First-principles data

| Crystal | Space group | System | expt. | Functional | Remark | Result |
|---|---|---|---|---|---|---|
| monoclinic Y₂SiGeO₇ | Cm | - | - | MACE-MPA-0+D3(BJ) (machine-learned potential) | - | enthalpy of formation -3.14 eV atom⁻¹ |
| rhombohedral scandium aluminum oxide (ScAlO₃) | R3̄ | - | ScAlO3 (Pnma): volume = 9.30 Å³/atom (283 K, diffraction) | PBE | - | volume 10.3 Å³ per atom |
| triclinic O₃I | P1̄ | - | - | PBE0@PBE | - | theoretical Eg 3.86 eV |
| rhombohedral magnesium zinc selenide (Mg₃ZnSe₄) | R3̄m | (112̄0) surface, 3.8 Å thick film | - | PBE+D3(BJ) | - | EA 3.18 eV |
| rhombohedral FeCo₂Ni₄ intermetallic | R3̄m | - | - | EAM (force field) | - | elastic stiffness coefficient c44 58.39 GPa |
| Bi3Sb3Se8S | - | sheet | - | PBE | - | CBM effective mass 0.12 m_0 |
| orthorhombic Ag₃CuSn₂ intermetallic | Immm | (010) surface, 4.2 Å thick film | - | r2SCAN | doubtful: it includes the strain energy of another functional's geometry | surface energy per unit area 0.75 J/m2 |
| monoclinic zirconium titanium nitride (ZrTi₄N₅) | C2/m | neutral vacant Ti site (Va_Ti) (site 2 of 2), 30 atoms/cell | - | PBEsol | - | density of states within about 0.4 eV of the Fermi energy 0.330 states/eV per atom |
| cubic perovskite KBiO₃ | Pm3̄m | - | - | PBE+D3(BJ) | - | volume 15.8 Å³ per atom |
| cubic magnesium zinc sulfide (Mg₃ZnS₄) | Pm3̄m | neutral vacant S site (Va_S) (next to 6 Mg), 32 atoms per supercell, pure elements as reference | - | PBEsol | doubtful: it includes the strain energy of another functional's geometry | defect formation energy 3.73 eV |
| W4S3O5 | Cm | - | - | MACE-MPA-0+D3(BJ) (machine-learned potential) | - | lowest zone-center optical phonon frequency (negative if imaginary) 62.96 cm^-1 |
| alpha-LiFeO2-type LiInO₂ | - | substitutional Ni impurity at the Li site (Ni_Li), 25% Ni-doped, under +1.2% (001) epitaxial strain | - | HSE06 | doubtful: the moment doesn't fit the electron count, so bands are partly filled on this k-mesh | theoretical energy gap between occupied and unoccupied states 0.000 eV; net spin magnetisation per cell 1.111 μB; max. atomic spin moment ms 1.094 μB |